First-principles data

r2SCAN meta-GGA run on C3N2Ti2V3 (I4/mmm, tetragonal) finished: volume = 9.2 Å³/atom
HSE06 hybrid DFT run on AuK3Se2 (R-3c, rhombohedral) finished: theoretical band gap = 3.14 eV
r2SCAN+rVV10 run on TlAlSiTe4 (I222) finished: volume = 33.8 Å³/atom
r2SCAN+U run on vanadium pentoxide (I2_13, cubic) finished: volume = 28.5 Å³/atom; vs lab value: V2O5 (Pmmn): volume = 12.80 Å³/atom (292 K, diffraction)
r2SCAN meta-GGA run on GeIrMnO6 (P-42_1m, tetragonal) finished: density = 7.87 g/cm³, energy above competing phases = 32 meV/atom, cohesive energy = 5.03 eV/atom
HSEsol run on LuYN2 (R-3m) finished: theoretical band gap = 0.85 eV
r2SCAN meta-GGA run on N5Nb3 (Cmcm, orthorhombic) finished: density = 5.64 g/cm³, energy above competing phases = -12 meV/atom, cohesive energy = 6.48 eV/atom
DFT (PBE) run on tetragonal tungsten trioxide (P4/ncc, tetragonal) finished: theoretical band gap = 0.79 eV; vs lab value: WO3 (phase not stated): band gap = 2.8 eV (orthorhombic)
r2SCAN meta-GGA run on AsCaI2Rb3 (R3m, rhombohedral) finished: formation energy = -1.32 eV/atom
r2SCAN+U fit to orders run on F6MnPb (R-3, rhombohedral), transition: Néel finished: Curie-Weiss temperature by the fit to orders = -220 K
r2SCAN+D4 run on platinum(II) sulfide (P4_2/mmc, tetragonal) finished: formation energy = -0.55 eV/atom; vs lab value: formation enthalpy = -81.6 kJ/mol (cooperite)
HSE06 hybrid DFT run on NbPtIn (Pnma) finished: theoretical band gap = 0.00 eV